r2SCAN meta-GGA gives tetragonal Hf$_2$Si$_2$SeS [P4mm, No. 99] a volume per atom of 17.7 Å³ per atom.
PBE+D3(BJ) predicts that monoclinic Mg$_2$ZnSi$_3$N$_6$ [Cm, No. 8] has a volume per atom of 10.7 Å³ per atom.
PET-OMAD-S (machine-learned potential) predicts that orthorhombic BaIn$_2$Al$_2$ [Imm2, No. 44] has a volume per atom of 25.9 Å³ per atom.
MACE-MPA-0+D3(BJ) (machine-learned potential) predicts that monoclinic lanthanum yttriate [C2/m, No. 12] has a volume per atom of 14.9 Å³ per atom.
r2SCAN meta-GGA gives tetragonal WTeMo$_2$O$_{12}$ [P4, No. 75] a volume per atom of 13.2 Å³ per atom.
DFT (PBEsol) predicts that CsCl-type iron monoaluminide has a volume per atom of 11.5 Å³ per atom. In experiments on it, the volume is 12.32 Å³/atom (diffraction).
MACE-MPA-0 (machine-learned potential) predicts that monoclinic ScInGaAlO$_6$ [Cm, No. 8] has a volume per atom of 12.0 Å³ per atom.
PET-OMAD-S (machine-learned potential) gives GaAlP2 [R3m] a volume per atom of 20.3 Å³ per atom.